Computed values

formula; symmetry; case; method; remark; result; experimental value
Ta3V; Cmcm; -; AM05; -; calculated band gap 0.00 eV; -
YSc5AlN7; R3m; under uniaxial strain of -2% in the [1-100] direction; GGA-PBEsol; without LO-TO splitting; top optical phonon 672 cm-1; -
yttrium orthoferrite; R-3c; -; vdW-DF-C09; -; net moment 0.67 μB/atom; -
La5YAu4Zn2; I4mm; -; HSE06; -; volume 26.4 Å³/atom; -
GaB2N2P; I-4m2; -; GGA-PBEsol; -; energy of formation -0.40 eV/atom; -
Sr4MgO5; I4/mmm; -; MACE-MPA-0 (machine-learned potential); -; bulk modulus 85 GPa; -
copper metavanadate; P-1; under uniaxial strain of +1% in the [001] direction, other dimensions fixed; r²SCAN; -; "largest spin moment on one atom 0.664 μB; energy relative to the unstrained cell 0.473 meV/atom; uniaxial stress, positive in tension 1.248 GPa"; unstrained CuV2O6 (triclinic, P-1): ordered moment = 0.72 μB (for Cu, 0 K, powder neutron diffraction with NMR extrapolation)
chalcopyrite-type zinc tin antimonide; -; +3.6% (001) biaxial strain; LDA; -; lowest optical phonon at the zone centre (negative if imaginary) 48.07 cm⁻¹; -
Pb6S5Te; C2/m; -; r²SCAN; without LO-TO splitting; top optical phonon 212 cm-1; -
NiAs-type scandium monotelluride; -; -; HSE06; doubtful: it includes the strain energy of another functional's geometry; energy of formation -1.32 eV/atom; -
Mn3ZnC; Pm-3m; -2.4% (110) biaxial strain; r²SCAN; -; calculated band gap 0.00 eV; -
In3Ga2AlAs6; Pmm2; -; r2SCAN+D3(BJ)-ATM; -; calculated smallest direct gap 0.669 eV; -
titanium disulfide; P2_1/c; -; r²SCAN; -; "density 3.458 g/cm³; mean distance to the nearest neighbour 2.383 Å; lattice constant a 5.906 Å; lattice constant b 6.006 Å; lattice constant c 6.149 Å; β of the conventional cell 99.48 °"; TiS2 (C6, P-3m1): density = 3.27 g/cm³
MoNi4; I4/m; -1.5% (001) biaxial strain; HSE06; -; volume 11.1 Å³/atom; unstrained MoNi4 (I4/m): volume = 11.66 Å³/atom (diffraction)
AgSc3As2Se2; P-4m2; -; LDA; -; volume 26.3 Å³/atom; -
Al2SbAs; P4/mmm; -; r²SCAN; -; volume 21.0 Å³/atom; -
omega-titanium; -; -; AM05; without LO-TO splitting; top optical phonon 226 cm-1; -
Pb2SnSSe2; P-3m1; -1% biaxial strain in the (10-10) plane; r²SCAN; doubtful: the gap is so narrow that the bands may be crossed or inverted; calculated smallest direct gap 0.226 eV; -
CaZnAgGa; F-43m; on the lattice of CaMgAgGa; LDA; -; "density of states within about 0.2 eV of the Fermi level 0.432 states/eV per atom; mean Fermi velocity 7.695 10⁵ m/s"; -
VNiSi; P6_3/mmc; -; HSE06; -; calculated band gap 0.00 eV; -
Zr2N; R-3m; -; HISS; -; "density of states within about 0.2 eV of the Fermi level 0.573 states/eV per atom; mean Fermi velocity 4.826 10⁵ m/s"; -
Na3BaCa2P2Sb; Amm2; -; GGA-PBEsol; doubtful; "mean electronic relative permittivity 9.155; long-wavelength refractive index (mean over directions) 3.026"; -
AcLaTl2Se2S2; P2/m; -; r²SCAN; doubtful; mean electron mass 0.99 m_e; -
Ba4PI4Br; C2/m; -; r²SCAN; -; calculated band gap 1.96 eV; -